First-principles data

Within SCAN, hcp silver is found to have a mean atomic volume of 17 Å^3/atom. As measured, it has a volume of 17.81 Å³/atom (diffraction).

MnRhNiSn [F-43m] (+2% (111) biaxial strain) was studied in PET-OMat-S (machine-learned potential), where its mean atomic volume equals 15 Å^3/atom.

potassium graphite [Fddd] was studied in RPBE, where its mean atomic volume equals 13 Å^3/atom.

Within PBE, AlMoCo6 [P-6m2] (+0.8% biaxial strain in the (11-20) plane) is found to have a mean atomic volume of 12 Å^3/atom.

K4BiPO5 [Amm2] was studied in PBEsol+D3, where its mean atomic volume equals 21 Å^3/atom.

ScAlN2 [P4/mmm] (-0.8% (100) biaxial strain) was studied in PET-OMAD-S+D3(BJ) (machine-learned potential), where its mean atomic volume equals 10 Å^3/atom.

antimony(III) telluride [R-3m] was studied in LDA, where its mean atomic volume equals 31 Å^3/atom. When it is measured, the volume is 31.24 Å³/atom (diffraction).

Within PBEsol, Cr3AlB4 [Pmmm] is found to have a mean atomic volume of 9 Å^3/atom. As measured, Cr3AlB4 (Pmmm) has a volume of 8.83 Å³/atom (diffraction).

NiNbS4 [P-6m2] (+2.4% (0001) biaxial strain) was studied in r2SCAN+rVV10, where its mean atomic volume equals 19 Å^3/atom.

W4MoC5 [Cm] (at 10 GPa) was studied in PBEsol, where its mean atomic volume equals 10 Å^3/atom.

Within PBEsol, LiC [Immm] is found to have a mean atomic volume of 12 Å^3/atom. Experiment gives it a volume of 11.99 Å³/atom (diffraction).

Within PBE, LaBiTi2O6 [P4/mmm] is found to have a mean atomic volume of 13 Å^3/atom.

InGaAl2P3As [Amm2] (Amm2 atomic arrangement with 50% mixed pairs) was studied in PBE, where its mean atomic volume equals 23 Å^3/atom.

α-magnesium bismuthide [P-3m1] was studied in PBEsol+SOC, where its mean atomic volume equals 28 Å^3/atom.

B2 ruthenium aluminide [Pm-3m] was studied in PBEsol, where its mean atomic volume equals 13 Å^3/atom. In experiments on it, the volume is 13.39 Å³/atom (diffraction).

La3InC [Pm-3m] was studied in PBEsol, where its mean atomic volume equals 28 Å^3/atom.

Within PBEsol, cubic CsPbBr3 [Pm-3m] (at 3 GPa) is found to have a mean atomic volume of 36 Å^3/atom. When CsPbBr3 (Pm-3m) at ambient pressure is measured, the volume is 40.45 Å³/atom (diffraction).

GeSiO4 [Cmmm] (uniaxial [010] strain of +2%) was studied in LDA, where its mean atomic volume equals 9 Å^3/atom.

Within Stillinger-Weber (force field), Zn3SSeTe [P3m1] (+1.5% (11-20) biaxial strain) is found to have a mean atomic volume of 24 Å^3/atom.

Within PBEsol, Ta3Nb4TiC4 [P3m1] is found to have a mean atomic volume of 14 Å^3/atom.

TaMoB4 [P-6m2] was studied in PET-OMat-S (machine-learned potential), where its mean atomic volume equals 10 Å^3/atom.

In3Ga2AlP6 [C2] was studied in PBEsol, where its mean atomic volume equals 23 Å^3/atom.

VMo4Si10 [I4/mmm] was studied in revTPSS, where its mean atomic volume equals 13 Å^3/atom.

Within LDA, Si3Ge5 [P-43m] is found to have a mean atomic volume of 21 Å^3/atom.